DFT results

copper(II) fluoride, isolated sheet
functional: BLYP
electron affinity: 7.0 eV

NbSiC2 in R3m
functional: PBEsol
density of states within about 0.2 eV of the Fermi level: 0.465 states/eV per atom
mean Fermi velocity: 3.355 10⁵ m/s

MnIrIn2 in Fm-3m, under 3 GPa pressure
functional: PBE
lattice constant a: 6.504 Å
density: 11.51 g/cm³
mean distance to the nearest neighbour: 2.816 Å
mean distance from the Ir site to its 8 nearest neighbours: 2.816 Å

In8Te4Se3S in P3m1
functional: PET-OMat-S+D3(BJ) (machine-learned potential)
remark: without LO-TO splitting
highest zone-center phonon: 231 cm-1

WRu11 in R32
functional: PET-MAD-S 1.6 (machine-learned potential)
volume: 14 Å³/atom

K3V8O17 in Cm
functional: PBE+U
lattice constant a: 15.66 Å
lattice constant b: 3.921 Å
lattice constant c: 11.98 Å
β of the conventional cell: 95.00 °

SrAl2 in Fd-3m, lattice parameters set to BaAl2 values
functional: PBEsol
density of states within about 0.2 eV of the Fermi level: 0.527 states/eV per atom
shear modulus (Hill average): 33.47 GPa
Young's modulus (Hill average): 77.56 GPa
elastic constant C11: 79.67 GPa
elastic constant C12: 16.98 GPa
elastic constant C44: 34.97 GPa

trigonal Te in P3121
functional: PBE
remark: without LO-TO splitting
highest zone-center phonon: 130 cm-1
measured: highest zone-centre phonon = 142 cm⁻¹ (Raman)

TiTaNbC3 in P-3m1, P-3m1 ordered phase, 33% dissimilar pairs
functional: SCAN
remark: doubtful: it includes the strain energy of another functional's geometry
formation energy: -0.8 eV/atom

Zr2NbN3 in Immm, (001) plane strained biaxially by -1.2%
functional: PET-MAD-S 1.6 (machine-learned potential)
energy relative to the unstrained cell: 4.056 meV/atom
mean in-plane stress, positive in tension: -4.689 GPa

CdZn3Se3Te in Cm, -2.4% strain applied along the [010] axis
functional: HSE06@PBE
computed band gap: 1.1 eV

SiGe3N4O2 in P1
functional: MACE-MPA-0+D3(BJ) (machine-learned potential)
formation energy: -1.0 eV/atom

RhCuAl2 in P4/mmm
functional: PBE
formation energy: -0.6 eV/atom

ordered Si0.5Ge0.5 in P3m1
functional: GFN1-xTB (tight binding)
remark: without LO-TO splitting
highest zone-center phonon: 387 cm-1
measured: Si0.5Ge0.5 (diamond-type random alloy, Fd-3m): highest zone-centre phonon = 490 cm⁻¹ (film, 300 K, Raman scattering)

PbHgSe2 in P-6m2
functional: r²SCAN+rVV10
density: 6.632 g/cm³
mean distance to the nearest neighbour: 2.696 Å
lattice constant a: 4.286 Å
mean distance from the Hg site to its 3 nearest neighbours: 2.554 Å

Zn2GeHfO6 in R3, (0001) plane strained biaxially by +1.6%
functional: HSE06
computed smallest direct gap: 4.544 eV